DFT results

| Crystal | Space group | Case | Functional | Remark | Volume per atom [A^3/atom] | measured |
|---|---|---|---|---|---|---|
| NiAg3 | P4/mmm | - | DFT-LDA | - | 15 | - |
| Ta2Nb4C3 | P-3m1 | -1.5% uniaxial strain along [1-100] | SevenNet-l3i5 (machine-learned potential) | - | 14 | - |
| rhombohedral NaLiNb2O6 | R3, rhombohedral | - | PET-OMAD-S+D3(BJ) (machine-learned potential) | - | 11 | - |
| Sr2ZrSnO6 | P4/mbm | - | SevenNet-l3i5 (machine-learned potential) | - | 14 | - |
| L10-ordered MnGa | - | +0.5% biaxial strain parallel to (001) | MACE-MPA-0 (machine-learned potential) | - | 14 | - |
| alpha-cristobalite SiO2 | P41212 | - | SevenNet-0 (machine-learned potential) | - | 15 | volume 14.35 Å³/atom (diffraction) |
| B2 RbCl | - | - | DFT (PBEsol) | - | 29 | RbCl (Fm-3m): volume 35.63 Å³/atom (diffraction) |
| Cs2SnI6 double perovskite | - | - | DFT (PBEsol) | - | 43 | volume 43.67 Å³/atom (293 K, diffraction) |
| CaMnCoP2 | I-4m2 | - | SevenNet-0 (machine-learned potential) | - | 14 | - |
| orthorhombic MnPtNi2 | Pmmm, orthorhombic | uniaxial [001] strain of -0.5% | DFT (PBE) | - | 13 | - |
| cubic FePtNi6 | Fm-3m, cubic | -1% biaxial strain parallel to (111) | MACE-MPA-0 (machine-learned potential) | - | 12 | - |
| Ag2FeGeTe4 | I-42m | - | DFT (PBEsol) | not the ground state | 24 | - |
| AgGaTe2 | Ama2 | - | PBE+D3(BJ) | - | 31 | AgGaTe2 (I-42d): volume 29.51 Å³/atom (diffraction) |
| monoclinic HgZn3S3Te | Cm, monoclinic | uniaxial [001] strain of +1.5% | DFT (r2SCAN) | - | 23 | - |
| Al7PAs6 | Imm2 | - | DFT (PBE) | - | 23 | - |
| monoclinic CoNiSi4 | C2/m, monoclinic | -3% biaxial strain parallel to (010) | DFT-LDA | - | 12 | - |
| trigonal TaVCN | P3m1, trigonal | - | DFT (PBEsol) | - | 10 | - |
| Sn3Ge3N8 | R3 | - | DFT (PBEsol) | - | 13 | - |
| tetragonal RuCoSi4 | P4/mmm, tetragonal | - | DFT-LDA | - | 13 | - |
| rhombohedral InGaSbAs | R3m, rhombohedral | - | DFT (r2SCAN) | - | 29 | - |
| rhombohedral Hf4ZrC5 | R-3m, rhombohedral | -1% biaxial strain parallel to (0001) | PET-OMat-S (machine-learned potential) | - | 12 | - |
| tetragonal PbZrO3 | P4mm, tetragonal | - | MACE-MPA-0 (machine-learned potential) | - | 15 | PbZrO3 (Pbam): volume 14.27 Å³/atom (100 K, diffraction) |
| orthorhombic SnSiO4 | Cmmm, orthorhombic | - | PW91+U | - | 10 | - |
| CdHgZnS3 | P3m1 | - | Stillinger-Weber (force field) | - | 23 | - |
| Sn2PtS5Se | Cm | +2% biaxial strain in the (100) plane | SevenNet-0+D3(BJ) (machine-learned potential) | - | 21 | - |
| SnGe2Si | Cm | R3m order with 75% unlike pairs | DFT (PBE) | - | 26 | - |
| SrPtZn | Ima2 | -1.6% biaxial strain in the (001) plane | DFT (PBE) | - | 22 | - |
| rhombohedral Ti2Pd2AlP | R3m, rhombohedral | - | PET-OMat-S (machine-learned potential) | - | 17 | - |
| hexagonal AlB3N4 | P-6m2, hexagonal | under 8 GPa | PBE+D3(BJ) | - | 9 | - |
| Cd4S3Se | P-43m | -1% uniaxial strain along [110] | PET-OMAD-S (machine-learned potential) | - | 25 | - |
| anatase TiO2 | I41/amd | +2% biaxial strain in the (001) plane | GFN1-xTB (tight binding) | - | 10 | unstrained TiO2 (I41/amd): volume 11.36 Å³/atom (diffraction) |
| hexagonal TaPbSe2 | P-6m2, hexagonal | - | SevenNet-l3i5 (machine-learned potential) | - | 25 | volume 23.96 Å³/atom (diffraction) |